First-principles data

* trigonal C2 Nb3 P2 Zr1 (P3m1), in the TiNb$_3$C$_2$P$_2$ lattice: r²SCAN lowest optical phonon at the zone centre (negative if imaginary) 135.4 cm⁻¹
* ZrIrPtNi (Pmmm): GGA-PBEsol volume 14.7 Å³/atom
* NbNi6Ga (P4/mmm): GGA-PBEsol lattice constant a 3.588 Å, lattice constant c 7.101 Å, density 9.353 g/cm³, mean distance to the nearest neighbour 2.515 Å
* rhombohedral Al8 Y1 Zr3 (R3m): GGA-PBEsol theoretical band gap 0.00 eV
* PbHgZn2S4 (R3m): GGA-PBEsol (remark: without LO-TO splitting) highest zone-center phonon frequency 323 cm-1
* rhombohedral Cu1 La1 O3 (R-3c), biaxially strained by -1% in the (10-10) plane: TM density of states within about 0.2 eV of the Fermi level 0.267 states/eV per atom
* orthorhombic Mg3 O4 Zn1 (Cmmm), at p = 6 GPa: AM05 volume 9.3 Å³/atom
* trigonal La3 Sb2 Se1 (P-3m1): HSE12s+SOC theoretical band gap 0.00 eV
* rhombohedral H2 K1 Pt1 Rb1 (R3m): r2SCAN+rVV10 mean electron effective mass 0.71 m_e
* tetragonal Al3 Ca1 Ir1 (I4mm): HSE (remark: doubtful: it includes the strain energy of another functional's geometry) formation energy -0.58 eV/atom
* monoclinic Ca1 Ge2 Se4 Sr1 (P2/m): HSE theoretical smallest direct gap 1.977 eV
* tetragonal Rh2 Ru1 Ti1 (P4/mmm): HSE lowest optical phonon at the zone centre (negative if imaginary) 149.9 cm⁻¹
* α-titanium, uniaxial [11-20] strain of -1%: GFN1-xTB (tight binding) (remark: without LO-TO splitting) highest zone-center phonon frequency 307 cm-1
* hexagonal Na1 O2 Sc1 (P6$_3$/mmc): vdW-DF-cx volume 11.9 Å³/atom; vs experimental value: Na1 O2 Sc1 (R-3m): volume 11.77 Å³/atom (diffraction)
* Gd3CuO6 (P-1): M06-2X theoretical band gap 5.05 eV
* tetragonal Co2 Cu1 O4 Sr1 (P4/mmm): PBEsol+DMFT theoretical band gap 1.47 eV
* rhombohedral mercuric fluorosilicate (HgSiF$_6$) (R-3): PET-MAD-S 1.6 (machine-learned potential) shear modulus (Hill average) 12.43 GPa, Young's modulus (Hill average) 32.84 GPa, elastic constant C11 47.48 GPa, elastic constant C12 11.87 GPa, elastic constant C13 26.35 GPa, elastic constant C33 61.70 GPa
* tetragonal Li1 Te2 Y1 (I4$_1$/amd): HSE density 5.077 g/cm³, mean distance to the nearest neighbour 3.049 Å, lattice constant a 6.098 Å, lattice constant c 12.35 Å, mean distance from the Te site to its 6 nearest neighbours 3.062 Å
* tetragonal Mg1 Mo2 Si2 (P4/mbm): GGA-PBEsol (remark: doubtful) resistivity from phonons at 300 K (in the basal plane) 97.58 μΩ cm, resistivity from phonons at 300 K (along c) 24.62 μΩ cm, electron-phonon coupling constant λ 0.177, electrons' mean free path at 300 K 9.719 nm
* tetragonal Mo2 Nb1 W1 (P4/mmm): MACE-MPA-0 (machine-learned potential) (remark: without LO-TO splitting) highest zone-center phonon frequency 258 cm-1
* monoclinic Bi1 Cl6 Rh1 (C2): RS-DDH+SOC theoretical smallest direct gap 3.453 eV
* monoclinic Pb1 Si1 Sn1 Sr2 (Pm), in the Sr$_2$SnSiGe lattice: HSE lowest optical phonon at the zone centre (negative if imaginary) 48.93 cm⁻¹
* rhombohedral N1 Pd1 Zr2 (R3m), in the Ti$_2$PdN lattice: r²SCAN mean distance to the nearest neighbour 2.265 Å, mean distance from the Zr site to its 3 nearest neighbours 2.135 Å
* tetragonal silver aluminum diselenide (AgAlSe$_2$) (P4$_2$/m): r²SCAN (remark: without LO-TO splitting) highest zone-center phonon frequency 437 cm-1
* KLiS (P-6m2): GGA-PBEsol volume 22.5 Å³/atom
* monoclinic C3 In2 N6 (C2/m), uniaxial [100] strain of -1.5%: B3LYP theoretical smallest direct gap 3.302 eV
* monoclinic Al1 In2 Mg1 Sr2 (Cm), uniaxial [010] strain of +1.5%: r2SCAN+D3(BJ) density of states within about 0.2 eV of the Fermi level 0.379 states/eV per atom, energy relative to the unstrained cell 1.516 meV/atom, uniaxial stress, positive in tension 1.070 GPa
* orthorhombic Au1 Ca1 Sn1 Zn2 (Fmm2): LDA density of states within about 0.4 eV of the Fermi level 0.433 states/eV per atom
* tetragonal Al3 As2 In1 P2 (P-4m2), uniaxial [110] strain of +1%: GLLB-SC theoretical smallest direct gap 2.337 eV
* monoclinic Bi2 F1 O4 Tl1 (C2/m), in the Bi$_2$InO$_4$F lattice: r²SCAN (remark: without LO-TO splitting) highest zone-center phonon frequency 505 cm-1
* triclinic As1 B2 K6 P3 (P1): GGA-PBEsol (remark: without LO-TO splitting) highest zone-center phonon frequency 1107 cm-1
* ZrNiCuIn (F-43m): RPA@r2SCAN formation energy -0.40 eV/atom